Computed values

MgBeZn2S4 [R3m] by DFT-HSE06 → calculated band gap 3.94 eV
Cs4TlICl4 [I4/m] by DFT-r2SCAN → calculated band gap 3.98 eV
Hf2TiS3Se3 [P3m1] by HLE16 → hole mass (harmonic mean over directions) 0.268 m_e
CsPbBiBr6 [P312, trigonal] by PET-MAD-S 1.6 (machine-learned potential) → shear modulus (Hill average) 2.61 GPa, Young's modulus (Hill average) 7.22 GPa, elastic constant C11 19.38 GPa, elastic constant C12 14.56 GPa, elastic constant C13 9.56 GPa, elastic constant C33 8.21 GPa
CaMoN2 [P6_3/mmc, hexagonal] by HSEsol → calculated smallest direct gap 1.708 eV
Ca4Sn2SeO7 [Pm, monoclinic] by DFT-PBEsol → volume 14.4 Å³ per atom
ScRhPt2 [P4/mmm, tetragonal] by SevenNet-0 (machine-learned potential) → lowest optical phonon at the zone centre (negative if imaginary) 60.23 cm⁻¹
Rh3Sb [P6_3/mmc, hexagonal] by DFT-PBEsol → density of states within about 0.2 eV of the Fermi level 0.752 states/eV per atom, shear modulus (Hill average) 73.11 GPa, Young's modulus (Hill average) 198.6 GPa, elastic constant C11 363.9 GPa, elastic constant C12 156.8 GPa, elastic constant C13 166.6 GPa
YScV2O8 [I-4m2, tetragonal] by PET-OMAD-S (machine-learned potential) → volume 12.4 Å³ per atom
LiNi2P2 [I4/mmm], +1.5% biaxial strain in the (001) plane by r2SCAN+rVV10 → density of states within about 0.2 eV of the Fermi level 0.478 states/eV per atom
MgCd5S3Se3 [P3m1, trigonal] by DFT-HSE06 → formation energy -0.89 eV per atom
β-WB [Cmcm], -1.2% uniaxial strain along [010] by DFT-HSE06 → calculated band gap 0.00 eV; vs observed: unstrained WB (Cmcm): band gap 0 eV (a metal, no gap)
Mg2Cd3SSe4 [R3m, rhombohedral], +1.5% isotropic strain within the (0001) plane by r2SCAN0 → calculated band gap 2.98 eV
Mg3Ru [P6_3/mmc, hexagonal] by MACE-MPA-0 (machine-learned potential) → elastic constant C44 29.58 GPa, Poisson's ratio (Hill average) 0.330, longitudinal speed of sound in a polycrystal 5.173 km/s, transverse speed of sound in a polycrystal 2.604 km/s, elastic Debye temperature 334.9 K
Zn2Y2Cu2As3P [Cm] by PET-OMAD-S (machine-learned potential) → lowest optical phonon at the zone centre (negative if imaginary) 56.49 cm⁻¹
WCo [P4/mmm, tetragonal] by DFT-HSE06 → density of states within about 0.2 eV of the Fermi level 0.356 states/eV per atom, mean Fermi velocity 8.650 10⁵ m/s
Ba2CdH6 [Fm-3m, cubic] by optB88-vdW (remark: without LO-TO splitting) → highest zone-center phonon 1213 cm⁻¹
SrMg2H6 [P-31m, trigonal] by optPBE-vdW → elastic constant C33 58.35 GPa, elastic constant C44 24.85 GPa, Poisson's ratio (Hill average) 0.252, longitudinal speed of sound in a polycrystal 5.862 km/s, transverse speed of sound in a polycrystal 3.374 km/s, elastic Debye temperature 472.5 K
Ga2Al3P2As3 [R3m, rhombohedral] by GFN1-xTB (tight binding) → shear modulus (Hill average) 32.55 GPa, Young's modulus (Hill average) 83.73 GPa, elastic constant C11 115.9 GPa, elastic constant C12 43.69 GPa, elastic constant C13 35.99 GPa, elastic constant C33 124.1 GPa
MgTa2C [P6_3/mmc, hexagonal] by revTPSS → density of states within about 0.2 eV of the Fermi level 0.356 states/eV per atom
YCuMnGe2 [I-4m2, tetragonal], [110] axis strained uniaxially by +1.5% by DFT (LDA) → density of states within about 0.2 eV of the Fermi level 0.589 states/eV per atom, spin polarisation near the Fermi level -14.10 %, largest spin moment on one atom 2.523 μB, energy relative to the unstrained cell 1.495 meV/atom, uniaxial stress, positive in tension 2.022 GPa
LaZrPd2Ge2 [P-3m1, trigonal] by DFT-r2SCAN → lowest optical phonon at the zone centre (negative if imaginary) -32.85 cm⁻¹
Al2BiSbTe4 [P2/m, monoclinic], at p = 1 GPa by DFT-PBEsol (remark: without LO-TO splitting) → highest zone-center phonon 257 cm⁻¹
SrZn2SnGe [I4mm], on the lattice of SrZn2GaGe by DFT-HSE06 → density of states within about 0.2 eV of the Fermi level 0.181 states/eV per atom
Rh3Pt [Pm-3m, cubic] by SCAN → formation energy -0.05 eV per atom
C2INO [P-1, triclinic], at p = 4 GPa by HSE06+D3 (remark: without LO-TO splitting) → highest zone-center phonon 2373 cm⁻¹
LuHCl [R-3m, rhombohedral] by rVV10 (remark: without LO-TO splitting) → highest zone-center phonon 1122 cm⁻¹
Li2TlBiBr6 [R-3, rhombohedral] by optB88-vdW → volume 33.7 Å³ per atom
Ga3SiCN3 [Pm, monoclinic] by DFT-r2SCAN (remark: without LO-TO splitting) → highest zone-center phonon 796 cm⁻¹
Rb2CdZnSb2 [P-6m2] by DFT-r2SCAN → calculated smallest direct gap 0.153 eV
Ag3AuS2 [R-3m, rhombohedral] by DFT (LDA) (remark: doubtful: it includes the strain energy of another functional's geometry) → formation energy 0.04 eV per atom
Mg2CdPd3Zn2 [Immm, orthorhombic] by DFT-PBEsol → density of states within about 0.2 eV of the Fermi level 0.280 states/eV per atom